layered hexagonal (held flat) GaN with La on 33.3% of the cation sites, clamped to the wurtzite phase's (0001) plane at 0% biaxial strain, one quasi-random Ga32La16N48 cell / r2SCAN+rVV10 (remark: not checked against measurements) / unit-cell parameter a: 3.431 angstrom / c lattice parameter: 6.000 angstrom
w-Al0.75Sc0.25N with 6.25% Zr and 2.08% compensating vacancies on the cation sublattice, (0001) film, equibiaxial strain -2%, one SQS realization, cell contents Al32Sc12Zr3N48 / DFT (PBEsol) (remark: not checked against measurements) / unit-cell parameter a: 3.218 angstrom / c lattice parameter: 5.031 angstrom
polar orthorhombic (Pca21) HfO2 with Ce on 6.25% of the cation sites, (001) film, equibiaxial strain -1%, one SQS realization, cell contents Hf30Ce2O64 / r2SCAN meta-GGA (remark: not checked against measurements) / unit-cell parameter a: 5.216 angstrom / lattice parameter b: 5.007 angstrom / c lattice parameter: 5.121 angstrom
erbium-doped AlN, hexagonal BN-like polymorph with planarity enforced, 41.7% cation-site doping, fully relaxed Al28Er20N48 supercell, one special quasi-random structure / r2SCAN meta-GGA (remark: not checked against measurements) / unit-cell parameter a: 3.579 angstrom / c lattice parameter: 4.591 angstrom
anti-CdI2-type dititanium oxide in P-3m1 / RPBE / a-axis lattice constant: 2.998 angstrom / unit-cell parameter c: 4.858 angstrom [lab value: a = 2.96 Å (anti-CdI2 type, 298 K)]
wurtzite GaN doped with 8.33% Fe on the cation sites, fully relaxed Ga44Fe4N48 supercell, one special quasi-random structure / DFT (PBEsol) (remark: not checked against measurements) / unit-cell parameter a: 3.185 angstrom / c lattice parameter: 5.186 angstrom
zinc-blende-type GaN alloyed with Zn and Ta at cation fractions of 4.17% and 2.08%, respectively, fully relaxed Ga45Zn2TaN48 supercell, one special quasi-random structure / r2SCAN meta-GGA (remark: not checked against measurements) / unit-cell parameter a: 4.512 angstrom
TiAl3-type TaPd3 / r2SCAN meta-GGA / a-axis lattice constant: 3.896 angstrom / unit-cell parameter c: 8.008 angstrom [lab value: a = 3.88, c = 7.978 Å (D022)]
GaN:Zn,O (rock salt, Zn cation fraction 4.17%, O anion fraction 4.17%), fully relaxed Ga46Zn2N46O2 supercell, one special quasi-random structure / DFT (PBEsol) (remark: not checked against measurements) / unit-cell parameter a: 4.224 angstrom
layered hexagonal (held flat) AlN, clamped to the wurtzite phase's (0001) plane at -1% biaxial strain / r2SCAN+rVV10 (remark: not checked against measurements) / unit-cell parameter a: 3.073 angstrom / c lattice parameter: 4.443 angstrom
w-AlN with 6.25% Zr and 2.08% compensating vacancies on the cation sublattice, (0001) film, equibiaxial strain +1%, one SQS realization, cell contents Al44Zr3N48 / DFT (PBEsol) (remark: not checked against measurements) / unit-cell parameter a: 3.189 angstrom / c lattice parameter: 4.921 angstrom
perovskite-phase SrTiO3 with In occupying 1 of the Ti sites and F occupying 1 of the O sites in 8 formula units, most stable configuration found, fully relaxed, P1 symmetry, pseudocubic a ≤ b ≤ c / DFT (PBEsol) (remark: not checked against measurements) / cell parameter a: 3.919 angstrom / b: 3.920 angstrom / unit cell parameter c: 3.944 angstrom / formula-unit volume: 60.57 Å³ / mean octahedron–anion–octahedron bond angle: 165.5 ° / max(abs(α − 90°), abs(β − 90°), abs(γ − 90°)): 0.2 °
polar orthorhombic (Pca21) HfO2 with Sn on 6.25% of the cation sites, (001) film, equibiaxial strain +2%, one SQS realization, cell contents Hf30Sn2O64 / DFT (PBEsol) (remark: not checked against measurements) / unit-cell parameter a: 5.339 angstrom / lattice parameter b: 5.117 angstrom / c lattice parameter: 4.994 angstrom
B-substituted wurtzite AlN (8.33% of all cation sites) with substitution limited to every second c-plane cation layer, Al44B4N48 supercell, cell shape and volume relaxed to zero stress / r2SCAN meta-GGA (remark: not checked against measurements) / unit-cell parameter a: 3.066 angstrom / c lattice parameter: 4.910 angstrom
epsilon-Cu3Sn in Pmmn, in the setting with a < b / DFT (PBEsol) / a-axis lattice constant: 4.2585 angstrom / b: 5.4342 angstrom / unit-cell parameter c: 4.7771 angstrom [lab value: a = 4.32, b = 5.49, c = 4.74 Å (diffraction, on the paper's own axes)]
wurtzite GaN with Mg on 16.7% of the cation sites and Si on 16.7% of the cation sites, (0001) film at 0% biaxial strain, one quasi-random Ga32Mg8Si8N48 cell / DFT-LDA (remark: not checked against measurements) / unit-cell parameter a: 3.143 angstrom / c lattice parameter: 5.093 angstrom
AlN in the NaCl (B1) structure containing 4.17% lanthanum on the metal sites, fully relaxed Al46La2N48 supercell, one special quasi-random structure / r2SCAN+rVV10 (remark: not checked against measurements) / unit-cell parameter a: 4.115 angstrom
rutile-phase TiO2 containing 1 Zn in place of Ti and 1 vacant O site per 16 formula units, most stable configuration found, cell and ions fully relaxed, Cm symmetry, ideal rutile axes (a ≤ b) / DFT (PBEsol) (remark: not checked against measurements) / cell parameter a: 4.605 angstrom / b: 4.605 angstrom / unit cell parameter c: 2.949 angstrom / formula-unit volume: 31.26 Å³ / max(abs(α − 90°), abs(β − 90°), abs(γ − 90°)): 1.0 °
wurtzite GaN with La on 16.7% of the cation sites, (0001) film at -2% biaxial strain, one quasi-random Ga40La8N48 cell / DFT-LDA (remark: not checked against measurements) / unit-cell parameter a: 3.219 angstrom / c lattice parameter: 5.363 angstrom
polar orthorhombic (Pca21) ZrO2 with Lu on 6.25% of the cation sites and compensating vacancies on 1.56% of the O sites, (111) film at +2% biaxial strain, one quasi-random Zr30Lu2O63 cell / DFT (PBEsol) (remark: not checked against measurements) / unit-cell parameter a: 5.299 angstrom / lattice parameter b: 5.101 angstrom / c lattice parameter: 5.127 angstrom
anatase-phase TiO2, (100) film at +1% biaxial strain, space group Imma, the ideal anatase cell's axes / DFT-LDA (remark: not checked against measurements) / cell parameter a: 3.711 angstrom / b: 3.780 angstrom / unit cell parameter c: 9.556 angstrom / formula-unit volume: 33.51 Å³
orthorhombic LuNiSn4 in Cmmm, a < c < b / r2SCAN meta-GGA / a-axis lattice constant: 4.367 angstrom / b: 28.240 angstrom / unit-cell parameter c: 4.399 angstrom
Ti-substituted Al0.75Sc0.25N in the rocksalt structure (cation-site occupancy: 18.8% Ti, 6.25% compensating vacancies), fully relaxed Al24Sc12Ti9N48 supercell, one special quasi-random structure / r2SCAN+rVV10 (remark: not checked against measurements) / unit-cell parameter a: 4.214 angstrom
wurtzite Al0.67Sc0.33N with 2.08% Ca on the cation sublattice and 2.08% O on the anion sublattice, fully relaxed Al31Sc16CaN47O supercell, one special quasi-random structure / DFT-LDA (remark: not checked against measurements) / unit-cell parameter a: 3.263 angstrom / c lattice parameter: 4.903 angstrom